First-principles data

DFT (r2SCAN) predicts that Nb₂CBi₂ (R-3m) has a formation energy of -0.32 eV per atom.

DFT (r2SCAN) predicts that the titanium tungsten sulfide Ti₁₅WS₃₂ (R-3m) has a formation energy of -1.42 eV per atom.

DFT (r2SCAN) predicts that the barium platinum germanide BaPtGe₃ (I4mm) has a formation energy of -0.68 eV per atom.

r2SCAN+rVV10 gives intermetallic BaPt₅ (P6/mmm) a formation energy of -0.54 eV per atom.

DFT (r2SCAN) predicts that the hafnium zirconium oxide HfZr₄O (C2/c) has a formation energy of -1.00 eV per atom.

r2SCAN+rVV10 predicts that the copper aluminum selenide Cu₂AlSe₃ (Imm2) has a formation energy of -0.56 eV per atom.

r2SCAN+rVV10 predicts that the calcium zirconium nitride Ca₄ZrN₄ (P-1) has a formation energy of -1.37 eV per atom.

r2SCANh gives the silver zinc zirconium selenide Ag₂ZnZrSe₄ (I-4) (no spin) a formation energy of -0.81 eV per atom.

r2SCAN+rVV10 gives intermetallic SrAg₂ (Imma) a formation energy of -0.26 eV per atom.

r2SCAN+rVV10 gives Tl2HgSnSe4 (I-42m) a formation energy of -0.44 eV per atom.

r2SCAN+rVV10 predicts that the hafnium cobalt boride HfCo₃B₂ (P6/mmm) has a formation energy of -0.50 eV per atom.

DFT (r2SCAN) predicts that In2HfF6 (P-3m1) has a formation energy of -3.07 eV per atom.

r2SCANh gives Fe3Al2Si3 (P-1) a formation energy of -0.15 eV per atom.

vdW-DF3-opt2 gives rhombohedral neodymium oxide fluoride a formation energy of -3.97 eV per atom. Measurements on it find a formation enthalpy of -1202 kJ/mol (powder, 298 K, oxide melt drop solution calorimetry).

DFT (r2SCAN) predicts that the tantalum arsenide Ta₃As (P4₂/nbc) (no spin) has a formation energy of -0.40 eV per atom.

DFT (r2SCAN) predicts that intermetallic MnOs (Pmma) has a formation energy of -0.06 eV per atom.